{"formula": "Ge-III", "case": "uniaxial [110] strain of +0.75%", "xc": "GGA-PBE", "unit-cell edge length a [Å]": 6.033, "c [Å]": 7.154, "theoretical density [g/cm³]": 5.559, "average nearest-neighbor distance [Å]": 2.523, "shortest Ge nearest-neighbour distance [Å]": 2.523, "first-shell Ge bond distance (max.) [Å]": 2.554, "experiment": "Ge (γ, tP12, P43212): density 5880 kg/m³ (metastable, decompressed from high pressure); unstrained Ge (γ-Ge, tetragonal, P43212): a = 5.93, c = 6.98 Å (decompressed from β-Ge)"}
{"formula": "ScVBr6", "sg": "P-31m", "case": "uniaxial [1-100] strain of -1%", "xc": "rVV10", "unit-cell edge length a [Å]": 6.482, "c [Å]": 6.398, "theoretical density [g/cm³]": 4.077, "average nearest-neighbor distance [Å]": 2.586, "shortest V nearest-neighbour distance [Å]": 2.574, "first-shell V bond distance (max.) [Å]": 2.576}
{"formula": "ZrTiN2", "sg": "P-6m2", "case": "-1.5% isotropic strain within the (0001) plane", "xc": "SCAN", "atomic volume [A^3/atom]": 10.5}
{"formula": "Nb3Ga2", "sg": "P4/mbm", "xc": "PET-MAD-S 1.6 (machine-learned potential)", "atomic volume [A^3/atom]": 16.7, "experiment": "volume 16.77 Å³/atom (diffraction)"}
{"formula": "AgCuCoSn", "sg": "F-43m", "case": "at 5 GPa", "xc": "WC", "remark": "doubtful", "highest spin moment of any atom [Bohr magnetons]": 0.289}
{"formula": "CdZnSeTe", "sg": "R3m", "case": "-3.6% equibiaxial strain in (10-10), other strain components zero", "xc": "GGA-PBE", "remark": "without LO-TO splitting", "highest Γ-point phonon frequency [cm^-1]": 221}
{"formula": "In3GaTeSe3", "sg": "Pm", "case": "-1.5% isotropic strain within the (001) plane", "xc": "PBE+D3(BJ)", "hole effective mass (harmonic mean over directions) [m₀]": 0.141, "E_strained − E_unstrained [meV atom⁻¹]": 3.252, "direction-averaged in-plane stress σ_ip (positive for tension) [GPa]": -1.177}
{"formula": "K5RbS6", "sg": "Amm2", "xc": "PET-OMAD-S (machine-learned potential)", "VRH shear modulus G [GPa]": 10.19, "Hill-averaged Young's modulus [GPa]": 26.04}
{"formula": "Cd6Se5Te", "sg": "Cm", "case": "+2.25% isotropic strain within the (010) plane", "xc": "MACE-MPA-0 (machine-learned potential)", "atomic volume [A^3/atom]": 32.1}
{"formula": "YAlAs2", "sg": "P4/mmm", "case": "on the lattice of ScAlAs2", "xc": "r2SCAN+rVV10", "remark": "doubtful", "D(E) averaged from about 0.2 eV below to about 0.2 eV above E_F [states/eV per atom]": 0.175}
{"formula": "zinc-blende InSb", "sg": "F-43m", "xc": "PW91", "VRH shear modulus G [GPa]": 20.12, "Hill-averaged Young's modulus [GPa]": 51.23, "C11 [GPa]": 55.62, "C12 [GPa]": 28.60, "C44 [GPa]": 26.28, "Poisson's ratio (Hill)": 0.273, "experiment": "shear modulus 22.1 GPa (isotropic average of measured elastic constants), Young's modulus 61.9 GPa (zincblende, isotropic polycrystal average), C11 67 GPa (single crystal, 298 K), C12 36.7 GPa (ZnS type, single crystal, adiabatic), C44 30.2 GPa (cubic ZnS structure), Poisson's ratio 0.298 (isotropic average of measured elastic constants)"}
{"formula": "Ti2NbGe6", "sg": "C222", "xc": "PET-OMat-S (machine-learned potential)", "B_0 [GPa]": 122}
{"formula": "Ti3Mo3C2N4", "sg": "P-3m1", "xc": "GGA-PBEsol", "theoretical E_gap [eV]": 0.00}
{"formula": "Cd3PbS3Se", "sg": "P3m1", "case": "at the lattice parameters of Cd3HgS3Se", "xc": "r²SCAN", "theoretical direct band gap [eV]": 1.888}
{"formula": "MgPbSSe", "sg": "R3m", "xc": "PET-OMAD-S (machine-learned potential)", "remark": "without LO-TO splitting", "highest Γ-point phonon frequency [cm^-1]": 231}
{"formula": "In2Ga2Al3P7", "sg": "I-4m2", "xc": "SevenNet-l3i5 (machine-learned potential)", "VRH shear modulus G [GPa]": 38.02, "Hill-averaged Young's modulus [GPa]": 96.59, "C11 [GPa]": 130.0, "C12 [GPa]": 27.50, "C13 [GPa]": 52.55, "C33 [GPa]": 105.7}
{"formula": "WS2", "case": "freestanding sheet, biaxial in-plane strain ε = -0.75%", "xc": "HSE", "theoretical direct band gap [eV]": 2.399}
{"formula": "GaAlAs2", "sg": "P-4m2", "xc": "GGA-PBEsol", "B_0 [GPa]": 71}
{"formula": "ErNiGe2", "sg": "Immm", "xc": "GGA-PBE", "unit-cell edge length a [Å]": 4.151, "unit cell dimension b [Å]": 8.491, "c [Å]": 15.89, "experiment": "a = 4.114, b = 8.43, c = 15.741 Å (293 K, diffraction, on the paper's own axes)"}
{"formula": "HfGe2SiO8", "sg": "Pmmm", "xc": "GGA-PBE", "E_form [eV atom⁻¹]": -2.15}
{"formula": "Sc2GaAlO6", "sg": "P-6m2", "case": "under an applied pressure of 12 GPa", "xc": "LDA", "hole effective mass (harmonic mean over directions) [m₀]": 1.066}
{"formula": "Cs2NiO2", "sg": "I4/mmm", "xc": "PET-OMat-S (machine-learned potential)", "atomic volume [A^3/atom]": 27.2}
{"formula": "Bi3Cr2MnO9", "sg": "Cmc2_1", "xc": "PBE+U", "unit-cell edge length a [Å]": 11.28, "unit cell dimension b [Å]": 6.254, "c [Å]": 12.10}
{"formula": "breithauptite (NiSb)", "sg": "P6_3/mmc", "case": "starting from the P63/mmc structure", "xc": "GGA-PBE", "atomic volume [A^3/atom]": 17.5, "experiment": "volume 17.28 Å³/atom (diffraction)"}